Formula & Symmetry & System & Theory & Remark & Result & experiment \\
\hline
MnB2 & P6/mmm & on the lattice of TiB2 & DFT-r2SCAN & doubtful; without LO-TO splitting & top zone-centre optical mode 478 cm^-1 & - \\
Mo2Si3Ge & Amm2 & - & AM05 & - & ΔE_f -0.5 eV/atom & - \\
tetragonal NbRu & - & at 6 GPa & rSCAN & - & density of electronic states g(E) within roughly 0.2 eV on either side of the Fermi level 1.092 states/eV per atom; mean magnitude of the group velocity on the Fermi surface 4.923 10⁵ m/s & - \\
VNb2TaS8 & Cmmm & - & DFT-PBE & doubtful & highest spin magnetic moment among all atomic sites 1.306 Bohr magnetons & - \\
Al2PCl2Br & P2/m & - & PBE+D3(BJ) & - & computed E_g^dir 1.925 eV & - \\
NaTl-type LiIn & - & - & DFT-PBEsol & - & mean atomic volume 20 Å^3/atom & volume = 19.53 Å³/atom (diffraction) \\
BaSrNCl & R3m & - & DFT-PBEsol & without LO-TO splitting & top zone-centre optical mode 378 cm^-1 & - \\
Sc2TaNbO8 & P2 & - & DFT-r2SCAN & - & electron band mass 2.03 m0 & - \\
Pb2InN & Cmcm & - & DFT-PBE & - & density of electronic states g(E) within roughly 0.2 eV on either side of the Fermi level 0.429 states/eV per atom & - \\
ScCr2Si3 & I4/mmm & - & DFT-PBE & - & highest spin magnetic moment among all atomic sites 0.990 Bohr magnetons & - \\
WCrO6 & P21/m & +2% biaxial strain in the (001) plane & DFT (LDA) & - & electron band mass 1.36 m0 & - \\
HfNb2VC4 & R3m & - & rev-vdW-DF2 & - & mean atomic volume 11 Å^3/atom & - \\
ZrTiSi4 & F222 & +2.4% biaxial strain in the (001) plane & DFT-PBE & - & a-axis length 5.086 Å; unit-cell parameter b 8.696 Å; cell parameter along the c axis 8.739 Å; calculated density 4.320 g/cm³; mean nearest-neighbour (NN) spacing 2.613 Å; shortest Si–X distance (X in the first shell) 2.593 Å & - \\
GeSb2Te4 & I-4m2 & at 1.5 GPa & DFT-PBEsol & - & relative change in volume ΔV/V_0 -2.938 % & - \\
Pb2HfRuO6 & I4/m & - & DFT-PBE & - & magnetic moment per atom 0.2 μ_B/atom & - \\
rocksalt AgCl & Fm-3m & started as P21/m & MACE-MPA-0+D3(BJ) (machine-learned potential) & - & energy relative to the rock-salt phase 0.00 meV/atom & - \\
Pr3GaC & Pm-3m & - & WC & - & density of electronic states g(E) within roughly 0.2 eV on either side of the Fermi level 5.873 states/eV per atom; spin polarization near the Fermi level 82.64 %; highest spin magnetic moment among all atomic sites 2.533 Bohr magnetons & - \\
Al3As2Sb & P3m1 & - & DFT-r2SCAN & - & mean atomic volume 25 Å^3/atom & - \\
GePb2C2Sn & P3m1 & - & DFT-PBE & - & density of electronic states g(E) within roughly 0.2 eV on either side of the Fermi level 0.444 states/eV per atom & - \\
AlB3N2Sb2 & Pmm2 & - & rVV10 & - & mean atomic volume 18 Å^3/atom & - \\
Ti3VO6 & R3 & - & DFT (LDA) & - & magnetic moment per atom 0.1 μ_B/atom & - \\
Mn3PtCo2Sb3 & P3m1 & - & DFT-PBE & doubtful: it includes the strain energy of another functional's geometry & ΔE_f -0.2 eV/atom & - \\
C54 TiSi2 & Fddd & -3% uniaxial strain along [001] & DFT (LDA) & - & density of electronic states g(E) within roughly 0.2 eV on either side of the Fermi level 0.325 states/eV per atom; E_strain 16.99 meV/atom; uniaxial stress σ (positive in tension) -13.86 GPa & - \\
AgFeC2O6 & R-3 & -2% uniaxial strain along [0001] & DFT-PBE & not the ground state & magnetic moment per atom 0.5 μ_B/atom & - \\